Computed values

## rhombohedral BiF6K2Li (space group R-3)
r²SCAN results
static dielectric constant: 12.4

## SnHfSi2O8 (space group P2/m)
r²SCAN results
formation energy: -2.68 eV per atom

## orthorhombic B4VZr2 (space group Immm), constrained to the Ta2VB4 lattice
HSEsol results
computed band gap: 0.00 eV

## hexagonal gallium phosphide, (10-10) in-plane biaxial strain of +1.2%
DFT-LDA results
energy relative to the unstrained cell: 3.410 meV/atom
mean in-plane stress, positive in tension: 2.242 GPa

## tetragonal MgMoTi2 (space group P4/mmm)
PBEsol+DMFT results
largest lasting moment of a d shell in the paramagnet: 0.151 μB
largest instantaneous moment of a d shell: 1.720 μB
mass enhancement of the quasiparticles: 1.161

## orthorhombic MoRh2 (space group Cmcm)
r²SCAN results
density: 11.77 g/cm³
mean distance to the nearest neighbour: 2.673 Å
lattice constant a: 8.206 Å
lattice constant b: 4.806 Å
lattice constant c: 4.319 Å
mean distance from the Rh site to its 12 nearest neighbours: 2.715 Å

## monoclinic BaSSe3Sr5Te2 (space group Cm), uniaxial strain ε = -2.4% along [100]
HSE results
volume: 32.8 Å³ per atom

## tetragonal N2SZr2 (space group I4/mmm)
r²SCAN results
remark: without LO-TO splitting
highest zone-center phonon: 626 cm⁻¹

## hexagonal Ga2LaNi4Zr (space group P-6m2)
AM05 results
volume: 15.8 Å³ per atom

## GaAl2As2Sb (space group I-4m2), at 3 GPa
GGA-PBEsol results
lowest optical phonon at the zone centre (negative if imaginary): 58.38 cm⁻¹
mean lattice thermal conductivity at 300 K: 24.69 W/(m K)
lattice thermal conductivity across the c axis at 300 K: 27.28 W/(m K)
mean lattice thermal conductivity at 300 K with a single isotope of each element: 25.00 W/(m K)

## CaLaPtCu (space group P3m1)
HSE results
lowest optical phonon at the zone centre (negative if imaginary): 72.78 cm⁻¹

## tetragonal As4BeGe2Mg (space group I-4)
TM results
hole mass (harmonic mean over directions): 0.206 m_e

## tetragonal perovskite strontium zirconate
SevenNet-l3i5 (machine-learned potential) results
formation energy: -3.23 eV per atom
lab value: SrZrO3 (Pnma): formation enthalpy = -1767.3 kJ/mol (298 K)

## orthorhombic gallium (space group Cmcm)
r²SCAN+SOC results
volume: 18.2 Å³ per atom
lab value: volume = 18.68 Å³/atom (257 K, diffraction)

## monoclinic BaCF (space group C2/m)
GGA-PBEsol results
lowest optical phonon at the zone centre (negative if imaginary): 54.20 cm⁻¹
mean electronic relative permittivity: 3.006
long-wavelength refractive index (mean over directions): 1.734

## tetragonal CoRu5Ta2 (space group I4/mmm), under 3 GPa
OFR2 results
volume: 13.8 Å³ per atom

## orthorhombic Al4NiPt2Ru (space group Cmmm)
PET-OMat-S (machine-learned potential) results
lowest optical phonon at the zone centre (negative if imaginary): 74.12 cm⁻¹

## monoclinic ordered FrCs0.5K1.5I3 (space group C2/m)
PET-MAD-S 1.6+D3(BJ) (machine-learned potential) results
lowest optical phonon at the zone centre (negative if imaginary): 27.97 cm⁻¹

## trigonal IrMoO6Ru (space group P3m1)
PBEsol+DMFT results
computed band gap: 0.00 eV

## Rb3NaAuICl2 (space group Pm)
HSE results
lattice constant a: 8.234 Å
lattice constant b: 4.716 Å
lattice constant c: 8.395 Å
density: 3.647 g/cm³
mean distance to the nearest neighbour: 3.226 Å
β of the conventional cell: 109.7 °

## hexagonal CsLiSe (space group P-6m2)
GGA-PBEsol results
static dielectric constant: 8.6

## orthorhombic Au3Pd (space group Imm2)
PET-MAD-S 1.6 (machine-learned potential) results
volume: 17.1 Å³ per atom

## tetragonal AgCu8 (space group I4/mmm), (001) in-plane biaxial strain of +2.4%
HSEsol results
volume: 12.2 Å³ per atom

## trigonal Se4Te2Ti3 (space group P3m1)
rVV10 results
formation energy: -0.94 eV per atom

## orthorhombic LuMgNO (space group Pmma)
r²SCAN results
volume: 13.6 Å³ per atom

## NbPt3 (space group Pm-3m)
HSE results
remark: without LO-TO splitting
highest zone-center phonon: 168 cm⁻¹

## tetragonal platinum(II) sulfide (space group P42/m), (001) in-plane biaxial strain of +1.5%
GFN1-xTB (tight binding) results
lowest optical phonon at the zone centre (negative if imaginary): 64.76 cm⁻¹

## hexagonal Cu3Ir2Pt (space group P-6m2), constrained to the PtNi2Cu3 lattice
GGA-PBEsol results
density of states within about 0.2 eV of the Fermi level: 0.976 states/eV per atom

## trigonal Au2CuPt3 (space group P-3m1), uniaxial strain ε = -1.5% along [1-100]
r²SCAN results
remark: without LO-TO splitting
highest zone-center phonon: 240 cm⁻¹

## ZrMo2O8 (space group C2/m), +3.38% shear strain between [100] and [010]
HSE06+D3(BJ) results
remark: without LO-TO splitting
highest zone-center phonon: 1045 cm⁻¹

## trigonal CGe4Si (space group P3m1), uniaxial strain ε = +2.25% along [1-100]
r²SCAN results
lattice constant a: 3.806 Å
lattice constant c: 9.207 Å
density: 4.824 g/cm³
mean distance to the nearest neighbour: 2.209 Å
shortest distance from C to its first shell of neighbours: 1.987 Å
longest distance from C to its first shell of neighbours: 2.311 Å

## orthorhombic NbP2V (space group Pmc21)
GGA-PBEsol results
bulk modulus: 169 GPa